Simulation summary

- L12 Al3Sc: DFT (PBE) mean density of states in a window of roughly ±0.2 eV centred on EF 0.328 states/eV per atom, average Fermi velocity 7.307 10⁵ m/s, polycrystalline shear modulus in the Voigt-Reuss-Hill approximation 68.28 GPa, VRH-averaged elastic modulus E 162.3 GPa, elastic stiffness c11 175.4 GPa, elastic stiffness c12 42.56 GPa [expt.: shear modulus = 68 GPa, Young's modulus = 166 GPa (L1_2, 298 K)]
- AgCl6Cs2In double perovskite (space group Fm-3m): r2SCAN+D3(BJ)+SOC ΔHf -1.7 eV per atom
- Zn2SnGeO6 (space group R3), -0.8% biaxial strain in the (10-10) plane: DFT (PBEsol) unit-cell edge length c 13.47 angstrom, calculated density 6.712 g/cm3, mean nearest-neighbour distance 1.935 angstrom, shortest Sn nearest-neighbour distance 2.029 angstrom, longest center-to-vertex distance in the Sn coordination polyhedron 2.124 angstrom, strain along the (10-10) plane normal 0.677 %
- Fe5CrO8 (space group P2/m): DFT (r2SCAN) net magnetic moment μ 0.7 Bohr magnetons per atom
- Ag2O4TlV (space group Pmn2_1): DFT (r2SCAN) highest spin magnetic moment among all atomic sites 0.000 Bohr magnetons
- InCrO3 (space group Pna21): DFT (PBE) net magnetic moment μ 0.6 Bohr magnetons per atom
- wurtzite AsGa (space group P6_3mc): DFT (LDA) bulk modulus 76 GPa [expt.: AsGa (cubic, F-43m): bulk modulus = 75 GPa]
- Ga2O3 (space group R3m): DFT (r2SCAN) (remark: without LO-TO splitting) top zone-centre optical mode 720 cm^-1 [expt.: Ga2O3 (beta (monoclinic), C2/m): highest zone-centre phonon = 766.2 cm⁻¹ (single crystal, Raman spectroscopy)]
- AlMoRu2 (space group Fm-3m): DFT (r2SCAN) volume per atom 14 Å^3/atom
- AgNi (space group R-3m): DFT (PBE) Fermi-level density of states 1.030 states/eV per atom, average Fermi velocity 3.220 10⁵ m/s
- ordered PtRuGe0.5Si1.5 (space group Pm), -1.5% biaxial strain in the (001) plane: PET-OMAD-S (machine-learned potential) strain energy Es 6.598 meV atom⁻¹, avg. in-plane stress (+ = tension) -5.017 GPa
- ordered Sc0.25Ga0.5Al0.25N (space group P-42m): DFT (PBE) volume per atom 12 Å^3/atom